DFT results

Formula; Symmetry; Case; measured; Functional; Theoretical smallest direct gap [eV]
MgCdZn₄O₆ (magnesium cadmium zinc oxide); R3, no. 146; -; -; HSE06@PBE; 2.686
MgZn₂O₃ (magnesium zinc oxide); Cm, no. 8; Cm order with 50% unlike pairs; MgZn2O3 (alloy, P63mc): band gap 3.99 eV (film, optical transmission); HSE06@PBE; 3.392